Crystal; Space group; Case; Theory; Remark; Result; expt.
Co4CuAl3; R-3m; -; PBEsol; -; ΔEf -0.4 eV per atom; -
PbCdAs₂; I4̄2d, #122; -; optB88-vdW; -; bulk modulus K 41 GPa; -
Cr3Si-type PtNb₃; -; -; HSE06; -; volume 17 Å^3/atom; volume = 17.13 Å³/atom (diffraction)
Cu₂Ni₇; C2/m, #12; -; BEEF-vdW; -; "N(E) within ~0.2 eV of EF 1.486 states/eV per atom; spin polarization P close to the Fermi level -74.43 %; highest spin magnetic moment among all atomic sites 0.548 μ_B"; -
Cu3Au-type InNi₃; -; FM; TPSS; -; total magnetic moment per atom 0.2 μB per atom; -
VZnO₃; C2/c, #15; collinear AFM, moments changing sign from one (001) plane to the next; HSE06; -; highest spin magnetic moment among all atomic sites 0.979 μ_B; -
Sc3Mn2IrSnGe2; Amm2; +4.5% uniaxial strain along [010]; PBEsol; -; volume 17 Å^3/atom; -
α-tin monoxide; -; uniaxial strain ε = +2.4% along [110]; HSE06+D3(BJ); -; theoretical Eg 0.3 eV; unstrained SnO (P4/nmm): band gap = 0.7 eV (indirect, approximate)
Sr2Ni2SnSi3; Cm; +0.75% uniaxial strain along [100]; HISS; -; "N(E) within ~0.4 eV of EF 0.293 states/eV per atom; ΔE vs. the undeformed cell 0.394 meV per atom; uniaxial normal stress (compression negative) 0.866 GPa"; -
YLaSiN₂O₂; P3m1, #156; constrained to the LaYCN₂O₂ lattice; PBEsol; -; theoretical smallest direct gap 0.962 eV; -
Cr₃TiC₂N₂; C2/m, #12; constrained to the HfCr₃C₂N₂ lattice; rMS-RPBEl; -; N(E) within ~0.2 eV of EF 0.434 states/eV per atom; -
Cu₅AgNi; R3m, #160; -; HSE06; -; ΔEf 0.1 eV per atom; -
tantalum phosphide; Cmcm, #63; -; SevenNet-0 (machine-learned potential); doubtful: it relaxed to a cell whose proportions differ from the given one's by over 8%; volume 15 Å^3/atom; -
Ga₂Ir₂Fe₂TiZr; I222, #23; -; PET-OMat-S (machine-learned potential); -; "transverse acoustic velocity vT in polycrystalline form 2.679 km/s; ΘD (elastic) 368.4 K"; -
Zn₂HgCdS₄; Fmm2, #42; -; HSE06; -; volume 23 Å^3/atom; -
BaSrFe2O6; P4/mmm; +2.25% shear strain between [001] and [100]; OFR2; doubtful; spin polarization P close to the Fermi level -19.93 %; -
Al₃NAs₂; P3̄m1, #164; -; PET-OMAD-S (machine-learned potential); -; ΔEf -0.2 eV per atom; -
AgGdOSe; P4/nmm, #129; +3% biaxial strain parallel to (001); HSE06; -; total magnetic moment per atom 1.8 μB per atom; -
orthorhombic AgCNS; -; uniaxial strain ε = +2% along [001]; PBEsol; -; volume 20 Å^3/atom; unstrained AgCNS (Pnnm): volume = 20.16 Å³/atom (diffraction)
GaRu₂Mn; R3̄m, #166; -0.75% biaxial strain parallel to (101̄0); PBEsol; -; "N(E) within ~0.4 eV of EF 0.450 states/eV per atom; highest spin magnetic moment among all atomic sites 2.497 μ_B; ΔE vs. the undeformed cell 2.256 meV per atom; average of the two in-plane principal stresses (tension taken as positive) -3.796 GPa"; -
Al₂SnGeP₄; Amm2, #38; Amm2 ordered phase, 100% dissimilar pairs; OFR2; -; N(E) within ~0.4 eV of EF 0.238 states/eV per atom; -
AlIn₃NP₃; P3m1, #156; -; MACE-MPA-0 (machine-learned potential); -; bulk modulus K 78 GPa; -
Ce2NOCl; P2/m; -; PBEsol; -; theoretical Eg 0.0 eV; -
Rb2Cu2STe; Amm2; -; r²SCAN; -; volume 34 Å^3/atom; -
CrFe₂ZnO₆; R3, #146; -; TM; doubtful: it includes the strain energy of another functional's geometry; ΔEf -1.5 eV per atom; -
TiPdGe; Pnma; -0.5% biaxial strain in the (100) plane; r²SCAN; -; "unit cell dimension a 6.434 angstrom; length of lattice vector b 3.826 angstrom; c 7.517 angstrom; density ρ 8.146 g/cc; mean NN distance 2.517 angstrom; shortest bond length from Ge to its first coordination sphere 2.449 angstrom"; TiPdGe (Pnma): a = 6.371, b = 3.857, c = 7.537 Å (X-ray diffraction, on the paper's own axes)
tungsten; -; -; r²SCAN; -; volume 16 Å^3/atom; volume = 15.85 Å³/atom (298 K, diffraction)
cadmium hexafluorozirconate; P3̄1c, #163; -1.5% biaxial strain parallel to (0001); CAM-B3LYP; -; theoretical Eg 11.3 eV; -
SnPbSeTe; I-4m2; -; MACE-MPA-0 (machine-learned potential); -; volume 32 Å^3/atom; -
PtPd₅C₂; C2, #5; -; r²SCAN; -; N(E) within ~0.2 eV of EF 0.416 states/eV per atom; -
ilmenite-type cadmium metastannate; -; uniaxial strain ε = -1.2% along [11̄00]; HSE06; -; "theoretical smallest direct gap 2.900 eV; ΔE vs. the undeformed cell 1.069 meV per atom; uniaxial normal stress (compression negative) -2.188 GPa"; unstrained CdSnO3 (ilmenite, R-3): band gap = 3.07 eV
CuRuMoNb; F4̄3m, #216; -; r²SCAN; -; "N(E) within ~0.2 eV of EF 1.242 states/eV per atom; Fermi velocity averaged over the Fermi surface 2.807 10⁵ m/s"; -